Computed values

HSE06+D3 gives CO2 (carbon dioxide) [#136] (initially P42/mnm) (remark: doubtful: two programs disagree under rVV10) a volume per atom of 15 Å3/atom. Experiment gives CO2 (Pa-3) a volume of 14.82 Å³/atom (150 K, diffraction).

SCAN+rVV10 gives Pb4H6Cl10Si4 [#2] (at 1.5 gigapascals) a computed electronic band gap of 2.3 eV.

BEEF-vdW predicts that Au2Sn2Te3 [#64] has a DOS near E_F (about ±0.4 eV) of 0.218 states/eV per atom.

rVV10 gives C4H12Br4FeP [#216] (at 2 gigapascals) a magnetization M of 0.2 μ_B/atom.

hybrid DFT (HSE06) gives Na2SeCl2Br4 [#87] a mass density of 3.272 g/cm³, an average nearest-neighbor distance of 2.617 Å, a length of lattice vector a of 7.363 Å, a cell length c of 9.651 Å and a ⟨d⟩ from the Na site to its 12 NNs of 3.616 Å.

DFT (r2SCAN) gives Sn2Si5C [I-4] (+1.2% biaxial strain in the (001) plane) a volume per atom of 20 Å3/atom.

DFT-PBEsol gives TiNiGe [#189] ((10-10) biaxial strain, ε = +0.8%) a volume per atom of 14 Å3/atom.

optPBE-vdW gives OsBi6O12 [R-3] a DOS near E_F (about ±0.4 eV) of 0.336 states/eV per atom.

r2SCAN+D3(BJ) predicts that WMo2TiSe8 [P3m1] (+1.2% uniaxial strain along [11-20]) has a mean transverse normal strain of -0.257 %.

DFT (LDA) predicts that ordered Cd0.625Hg0.375S [#156] (remark: doubtful: it includes the strain energy of another functional's geometry) has a formation energy from the elements of -0.5 eV atom⁻¹.

MACE-MPA-0 (machine-learned potential) predicts that Sn4GePb3 [#156] (remark: without LO-TO splitting) has a highest phonon wavenumber at q = 0 (without LO–TO splitting) of 172 cm^-1.

r2SCAN+D3(BJ) predicts that TaSn3S2Se6 [#156] (at 4.5 gigapascals) has a DOS near E_F (about ±0.4 eV) of 0.180 states/eV per atom.

PET-OMat-S (machine-learned potential) predicts that Ir6Ge2Si [#189] (keeping the Ni6Ge2Si lattice) has an elastic stiffness constant C11 of 713.4 GPa, an elastic stiffness constant C12 of 587.8 GPa, an elastic stiffness constant C13 of 773.5 GPa, an elastic stiffness constant C33 of 387.6 GPa and an elastic stiffness constant C44 of 264.2 GPa.

hybrid DFT (HSE06) gives BeCdZnSe3 [#44] a longest Be bond length in the first coordination shell of 2.303 Å.

DFT (r2SCAN) predicts that CaTlO6I [#149] (keeping the BaTlO6I lattice) has a computed electronic band gap of 1.8 eV.

SevenNet-0 (machine-learned potential) gives Pd3Sn4 [#12] a wavenumber of the lowest-lying optical phonon at the Brillouin zone centre (negative if imaginary) of 51.28 cm^-1.